DFT results

We ran rigid-ion Morse (force field) on titanium orthosilicate (space group I41md) and found that its cell volume per atom is 9 Å3/atom.
We ran PET-OMat-S+D3(BJ) (machine-learned potential) on Ga5AlN6 (space group P31m) and found that its cell volume per atom is 11 Å3/atom.
We ran DFT-PBEsol on AuAgAl (space group R3m) and found that its cell volume per atom is 16 Å3/atom.
We ran PET-OMAD-S (machine-learned potential) on ordered In0.5Ga0.5P0.5Sb0.5 (space group R3m) (-0.5% biaxial strain in the (0001) plane) and found that its cell volume per atom is 27 Å3/atom.
When PbZrN2 (space group P3m1) (at 1.5 GPa) is calculated with PBE+D3(BJ), the cell volume per atom is 19 Å3/atom.
When NiCoPd (space group P3m1) is calculated with SevenNet-0 (machine-learned potential), the cell volume per atom is 13 Å3/atom.
We ran optB88-vdW on ordered SnSe0.5Te0.5 (space group R-3m) and found that its cell volume per atom is 30 Å3/atom.
In experiments on unstrained SiC (F-43m), the volume is 10.35 Å³/atom (diffraction). We ran DFT-PBEsol on 3C-silicon carbide (space group F-43m) (+1% biaxial strain in the (001) plane) and found that its cell volume per atom is 10 Å3/atom.
When Cu2CN2 (space group I4/mmm) (-2.25% biaxial strain in the (100) plane) is calculated with DFT-PBEsol, the cell volume per atom is 12 Å3/atom.
We ran DFT-PBEsol on K2CuMnF6 (space group Fm-3m) and found that its cell volume per atom is 13 Å3/atom.
When Pb2SnZr3O9 (space group P4/mmm) is calculated with DFT-PBEsol, the cell volume per atom is 14 Å3/atom.
We ran DFT-PBE on Li2CoGeO4 (space group P2/m) and found that its cell volume per atom is 9 Å3/atom.
We ran DFT-PBEsol on CaPbZr2O6 (space group Amm2) and found that its cell volume per atom is 14 Å3/atom.
We ran PBE+D3(BJ) on ordered MoS1.5Se0.5 (space group P21/m) (+1% uniaxial strain along [010]) and found that its cell volume per atom is 18 Å3/atom.
We ran DFT (LDA) on InAl2F9 (space group P4/mmm) (at 6 GPa) and found that its cell volume per atom is 13 Å3/atom.
In experiments on YTaO4 (P2/c), the volume is 12.21 Å³/atom (diffraction). We ran CHGNet 0.3.0 (machine-learned potential) on yttrium tantalate (space group P21) and found that its cell volume per atom is 12 Å3/atom.